DFT results

Ba2LaRuO6 (space group P-1), Mn substituting for Ru, 1 in 4 | hybrid DFT (HSE06) (remark: not the ground state) | computed largest gap near EF 0.698 eV | computed ε(lowest unoccupied) − ε(highest occupied) 0.360 eV | total magnetization of the cell 11 Bohr magnetons | highest spin moment of any atom 2.836 Bohr magnetons
chalcopyrite ZnSnAs2 (space group I-42d), Hf substituting for Sn, 1 in 8 | hybrid DFT (HSE06) | computed largest gap near EF 1.023 eV | computed ε(lowest unoccupied) − ε(highest occupied) 1.023 eV [experiment: undoped ZnSnAs2 (I-42d): band gap 0.75 eV]
AgYCaS₃ (space group C2/m) | DD-r2SCANH | computed largest gap near EF 1.951 eV | computed ε(lowest unoccupied) − ε(highest occupied) 1.951 eV
GaAl5As6 (space group P2), neutral Al vacancy (site 3 of 3), 24-atom cell | DFT (r2SCAN) | computed largest gap near EF 1.357 eV | computed ε(lowest unoccupied) − ε(highest occupied) 0.000 eV